Crystal  Space group  System  Theory  Remark  Result  lab value
Pd2Si  P-62m  (10-11) surface, outer planes as cut: Pd/Si/PdSi/Si at depths of 0.0/0.2/0.7/1.2 Å  r²SCAN+rVV10//rev-vdW-DF2  not checked against measurements  vacuum work function 4.71 eV  Pd2Si (P-62m): work function 5.1 eV
CuAl  C2/m  (111) surface, outer planes as cut: Cu/AlCu/Cu/Al2 at depths of 0.0/0.3/0.7/1.4 Å, axes: 12.1 × 4.1 × 6.9 Å  RPBE//rev-vdW-DF2  not checked against measurements  vacuum work function 4.32 eV  -
Pt(110)-(1×2), with missing rows  -  -  RPBE  -  vacuum work function 5.27 eV  -
IrSi  Pnma  (101) surface, outer planes as cut: Si/Si/Si/Si at depths of 0.0/0.5/1.5/2.1 Å, axes: 5.6 × 3.3 × 6.3 Å  RPBE//rev-vdW-DF2  not checked against measurements; the surface reconstructs far from this termination  vacuum work function 4.57 eV  IrSi (Pnma): work function 5.08 eV (photoemission in UHV)
HfSi  Pnma  (210) surface plane, outer planes as cut: Hf2/Si2/Si2/Hf2 at depths of 0.0/0.2/1.9/2.0 Å, axes: 6.9 × 3.8 × 5.2 Å  rev-vdW-DF2  not checked against measurements  vacuum work function 3.93 eV  -
pseudomorphic 2 ML Rh/Ir(111)  -  -  RPBE  the added element's arrangement is assumed  vacuum work function 4.96 eV  -
ZrSi2  Cmcm  (110) surface, outer planes as cut: Si/Zr/Zr/Si at depths of 0.0/0.5/1.3/1.8 Å, axes: 3.7 × 14.8 × 3.7 Å  RPBE//rev-vdW-DF2  not checked against measurements  vacuum work function 4.05 eV  ZrSi2 (Cmcm): work function 3.95 eV
NiSi2  -  (113) surface plane, fluorite structure, unreconstructed, terrace ending in a whole Si-Ni-Si layer, vicinal to (111), third lowest-energy edge termination in PBEsol at midway chemical potentials, whose least coordinated atom is Ni with 4 neighbours, with 1 fewer Si atom per period than the crystal and its terraces would have  r²SCAN+rVV10 on rescaled PBEsol geometries  not checked against measurements  vacuum work function 4.52 eV  -
PdAl  P213  (100) surface, outer planes as cut: AlPd/AlPd/Al/Pd at depths of 0.0/1.5/2.4/2.5 Å  rev-vdW-DF2  not checked against measurements  vacuum work function 4.69 eV  -
AlMo3  Pm-3n  (211) surface plane, outer planes as cut: Mo2/Mo2/Al2Mo2/Mo2 at depths of 0.0/1.0/1.5/2.0 Å  rev-vdW-DF2  not checked against measurements  vacuum work function 4.02 eV  -
TiN  Fm-3m  (301) surface, unreconstructed, vicinal to (100)  RPBE on rescaled PBEsol geometries  not checked against measurements  vacuum work function 2.80 eV  TiN (Fm-3m): work function 3.74 eV
CoSi  P213  (301) surface, outer planes as cut: Co/Co/Co/Co at depths of 0.0/0.2/0.3/0.5 Å  r²SCAN+rVV10//rev-vdW-DF2  not checked against measurements  vacuum work function 4.43 eV  CoSi (P213): work function 4.87 eV (polycrystal)
Rh2Si  Pnma  (111) surface plane, outer planes as cut: Si/Si/Rh/Rh at depths of 0.0/0.2/0.8/1.0 Å, axes: 5.5 × 3.9 × 7.4 Å  rev-vdW-DF2  not checked against measurements  vacuum work function 5.05 eV  -
pseudomorphic 2 ML Zn/Cu(111)  -  -  RPBE  the added element's arrangement is assumed  vacuum work function 4.07 eV  -
Mo5Si3  I4/mcm  (100) surface plane, outer planes as cut: Si2/Mo2/Mo2Si2/Mo2 at depths of 0.0/0.9/1.6/2.4 Å, axes: 9.7 × 9.7 × 4.9 Å  r²SCAN+rVV10//rev-vdW-DF2  not checked against measurements  vacuum work function 5.06 eV  -
CoSi2  Fm-3m  (210) surface, outer planes as cut: Co/Si2/Co/Si2 at depths of 0.0/0.6/1.2/1.8 Å  RPBE//rev-vdW-DF2  not checked against measurements  vacuum work function 4.24 eV  CoSi2 (Fm-3m): work function 4.4 eV
ScSi  Cmcm  (110) surface, outer planes as cut: Si/Si/Sc/Sc at depths of 0.0/0.6/1.6/2.7 Å, axes: 4.0 × 9.9 × 3.7 Å  r²SCAN+rVV10//rev-vdW-DF2  not checked against measurements  vacuum work function 5.04 eV  -
Mo  Im-3m  (311) surface, unreconstructed, vicinal to (211)  RPBE on rescaled PBEsol geometries  not checked against measurements  vacuum work function 3.72 eV  Mo (Im-3m): work function 4.37 eV
Rh(111) with In in a quarter of its top layer  -  -  GGA-PBEsol  the added element's arrangement is assumed  vacuum work function 4.84 eV  -
PtSi  Pnma  (011) surface plane, outer planes as cut: Pt2/Si2/Si2/Pt2 at depths of 0.0/0.9/1.9/2.7 Å, axes: 5.7 × 3.6 × 6.0 Å  r²SCAN+rVV10//rev-vdW-DF2  not checked against measurements  vacuum work function 5.09 eV  PtSi (Pnma): work function 5.4 eV (300 K)
VSi2  P6222  (0001) surface plane  RPBE//rev-vdW-DF2  not checked against measurements  vacuum work function 4.03 eV  VSi2 (P6422): work function 4.63 eV (photoemission in ultrahigh vacuum)
AlRh  Pm-3m  (111) surface plane, 15.5 Å slab, relaxed in the 1×1 cell, cut between atomic planes 0.86 Å apart, with Al outermost on one side and Rh on the other  r²SCAN  -  vacuum work function (on the side cut with Al outermost) 4.67 eV; vacuum work function (on the side cut with Rh outermost) 4.62 eV  -
NiSi  Pnma  (011) surface plane, outer planes as cut: Ni2/Ni2/Si2/Si2 at depths of 0.0/0.4/1.1/2.1 Å, axes: 5.2 × 3.4 × 5.6 Å  optB88-vdW//rev-vdW-DF2  not checked against measurements  vacuum work function 4.82 eV  NiSi (Pnma): work function 4.82 eV
Pb  Fm-3m  (111) surface, unreconstructed  GGA-PBEsol  not checked against measurements  vacuum work function 3.82 eV  work function 3.8 eV ((111) face, 78 K, constant-current STS of field emission resonances)
TiSi  Pnma  (210) surface plane, outer planes as cut: Ti2/Ti2/Si2/Si2 at depths of 0.0/0.5/0.6/2.3 Å, axes: 6.5 × 3.6 × 5.0 Å  r²SCAN+rVV10//rev-vdW-DF2  not checked against measurements  vacuum work function 3.52 eV  -
bare ZrN(100)  -  -  r²SCAN+rVV10  the program warned about an electronic state  vacuum work function 2.27 eV  -
NbSi2  P6422  (10-10) surface plane, outer planes as cut: Si2/Nb/Si2/Si at depths of 0.0/0.7/1.3/2.0 Å  optB88-vdW//rev-vdW-DF2  not checked against measurements  vacuum work function 4.82 eV  NbSi2 (P6222): work function 4.18 eV (298 K)
Pt2Si  I4/mmm  (301) surface plane, outer planes as cut: Si/Pt/Pt/Si at depths of 0.0/0.3/1.0/1.3 Å, axes: 4.0 × 4.0 × 6.0 Å  r²SCAN+rVV10//rev-vdW-DF2  not checked against measurements  vacuum work function 5.13 eV  Pt2Si (I4/mmm): work function 5.6 eV (approximate mid-value of reported values)
bare Ru(0001)  -  -  r²SCAN+rVV10  -  vacuum work function 5.15 eV  -
Al3Zr  I4/mmm  (101) surface plane, outer planes as cut: Al/Zr/Al/Al at depths of 0.0/0.5/1.0/1.5 Å, axes: 4.0 × 4.0 × 17.3 Å  rev-vdW-DF2  not checked against measurements  vacuum work function 4.42 eV  Al3Zr (phase not stated): work function 3.31 eV (1400 K, approximate)
Ta(110) with Au in a quarter of its top layer  -  -  r²SCAN+rVV10  the added element's arrangement is assumed  vacuum work function 4.56 eV  -
Ni2Si  Pnma  (012) surface plane, outer planes as cut: Ni/Ni/Si/Si at depths of 0.0/0.1/0.3/0.5 Å, axes: 5.0 × 3.7 × 7.0 Å  optB88-vdW//rev-vdW-DF2  not checked against measurements  vacuum work function 5.03 eV  Ni2Si (Pnma): work function 4.94 eV